Calculated properties

orthorhombic ordered Mg₀.₂₅Zn₀.₇₅O (space group Pmm2, No. 25), uniaxial [100] strain of +0.8% | DFT (PBEsol) | cell volume per atom 11.9 Å^3/atom
ScInSiGeO7 (space group P1), +2.4% biaxial strain in the (001) plane, other dimensions held | r²SCAN+D3(BJ)-ATM | reciprocal of the direction-averaged inverse hole effective mass 2.244 m0
monoclinic Ti₄CN (space group P2/c, No. 13) | DFT (LDA) | calculated band-gap energy 0.00 eV
alpha-beryllium chloride, (001) biaxial strain, ε = +2.4% | rVV10 | effective mass of electrons 0.42 m0
vanadium rhenium telluride (VReTe₄), 2D form | DFT (LDA) | effective mass of electrons 0.89 m0
LaScIn6 (space group P4/mmm) | SevenNet-l3i5 (machine-learned potential) (remark: without LO-TO splitting) | highest-frequency Γ mode without LO–TO splitting 130 1/cm
tetragonal ordered Mg₀.₂Zn₀.₈O (space group I4̄m2, No. 119), under biaxial strain of -4.5% in the (100) plane, other dimensions fixed | rigid-ion Morse (force field) | strain energy E_s 53.59 meV atom⁻¹ | mean biaxial stress (tension positive) -17.85 GPa
hcp rhenium, +1.6% [11̄00] uniaxial strain, lateral dimensions fixed | DFT (PBE) (remark: doubtful) | ⟨v_F⟩ 4.707 10⁵ m/s
cubic InB₃P₄ (space group P4̄3m, No. 215) | revTPSS | incompressibility 120 GPa
KLiNb2O6 (space group R3), -2% biaxial strain in the (0001) plane | DFT (PBE) | lattice strain Δd/d_0 of the (0001) planes 1.528 %
cubic ordered Si₀.₁₂₅Ge₀.₈₇₅ (space group P4̄3m, No. 215) | PET-OMAD-S (machine-learned potential) | cell volume per atom 22.4 Å^3/atom
cristobalite-type boron phosphate | RPBE | effective mass of electrons 0.59 m0
orthorhombic ordered W₀.₂₅Mo₀.₇₅S₂ (space group Imm2, No. 44), (010) biaxial strain, ε = +1% | GFN1-xTB (tight binding) | effective mass of electrons 0.79 m0
tetragonal ThSbS (space group P4/nmm, No. 129) | DFT (r2SCAN) | D(E) averaged from about 0.2 eV below to about 0.2 eV above E_F 0.396 states/eV per atom
monoclinic WSi₃O₈ (space group C2, No. 5) | DFT (PBE) (remark: doubtful) | reciprocal of the direction-averaged inverse hole effective mass 6.700 m0
tetragonal V₅B₂Si (space group I4/mcm, No. 140), (100) biaxial strain, ε = +0.8% | PET-OMat-S (machine-learned potential) | cell volume per atom 11.4 Å^3/atom [observed: unstrained V5B2Si (I4/mcm): volume 11.38 Å³/atom (diffraction)]